DFT results

When NbWRuC₃ (Amm2) is calculated with DFT-HSE06, the calculated bandgap energy is 0.00 eV.
When NaLi₂ScP₂ (P3̄m1) is calculated with mBEEF, the calculated bandgap energy is 0.80 eV.
We ran DFT-HSE06 on LaPdSi (P6̄m2) (uniaxial [11̄00] strain of -2.4%) and found that its calculated bandgap energy is 0.00 eV.
We ran DFT-HSE06 on Au4InSn3 (Pmm2) and found that its calculated bandgap energy is 0.00 eV.
When SrBi₂S₆ (P3̄1m) is calculated with DFT-HSE06, the calculated bandgap energy is 0.65 eV.
We ran DFT-HSE06 on RhPdCuAl (F4̄3m) (+3% biaxial strain in (111), no Poisson relaxation) and found that its calculated bandgap energy is 0.00 eV.
We ran DFT-HSE06 on Zn₃Se₂Te (C222) and found that its calculated bandgap energy is 1.15 eV.
When GaP (P63mc) is measured, the band gap is 2.19 eV (nanostructure, film, 10 K, photoluminescence excitation). We ran rMS-RPBEl on wurtzite gallium phosphide (P6₃mc) (+3% (112̄0) biaxial strain) (remark: doubtful: the cell may not be fully relaxed) and found that its calculated bandgap energy is 1.30 eV.
When SrBi₂O₄ (R3̄m) (uniaxial [112̄0] strain of +4.5%) is calculated with GW (G0W0@HSE06), the calculated bandgap energy is 3.36 eV.
We ran HISS on BaAg₂Si₂ (I4/mmm) and found that its calculated bandgap energy is 0.00 eV.
Experimentally, unstrained CdZnSe2 (alloy, F-43m) has a band gap of 2.1 eV (experimental value quoted from Adachi's 2009 compilation). When CdZnSe2 (P63mc) (on the lattice of HgZnSe2) is calculated with OFR2, the calculated bandgap energy is 0.81 eV.
Measurements on Si0.5Ge0.5 (alloy, amorphous) find an optical gap of 1.43 eV (film, hydrogenated a-Si,Ge:H, about 50 at.% Ge, magnetron sputtered, Tauc plot). When SiGe (P3m1) (pressure: 3 GPa) is calculated with DFT-HSE06, the calculated bandgap energy is 0.98 eV.
When ScZrBi (I4/mmm) is calculated with DFT-HSE06, the calculated bandgap energy is 0.00 eV.
When CrPd₄Au (Pmmm) is calculated with DFT-HSE06, the calculated bandgap energy is 0.00 eV.
When YNi2Si2 (I4/mmm) (+2% biaxial strain in the (110) plane, other dimensions held) is calculated with r2SCAN+SOC, the calculated bandgap energy is 0.00 eV.
Experiment gives V2O5 (Pmmn) a band gap of 2.23 eV. We ran DFT-HSE06 on B-vanadium pentoxide and found that its calculated bandgap energy is 2.78 eV.
We ran DFT-HSE06 on Sc₃LiAl₂ (P4/mmm) and found that its calculated bandgap energy is 0.00 eV.
Experimentally, unstrained PtS2 (P-3m1) has a band gap of 0.95 eV (layer-type structure). When PtS2 (P63mc) (+1.6% biaxial strain in the (0001) plane) is calculated with LDA (VWN), the calculated bandgap energy is 0.63 eV.
We ran PBEsol+SOC on B3P2Sb (P3m1) (+1% biaxial strain in the (0001) plane) and found that its calculated bandgap energy is 0.21 eV.
We ran DFT-HSE06 on CsRbLiAlH6 (P3m1) and found that its calculated bandgap energy is 3.64 eV.
We ran DFT-r2SCAN on HfCrN (P4/nmm) and found that its calculated bandgap energy is 0.00 eV.
When CsCa₂TaO₅ (Immm) (at the lattice parameters of RbCa₂TaO₅) is calculated with r2SCAN+D3(BJ)-ATM, the calculated bandgap energy is 3.74 eV.
When BaCaBiSbO₆ (R3) is calculated with r2SCAN+D3(BJ), the calculated bandgap energy is 2.73 eV.
We ran r2SCAN+rVV10 on VIr3 (Pm-3m) (on the lattice of TiIr3) and found that its calculated bandgap energy is 0.00 eV.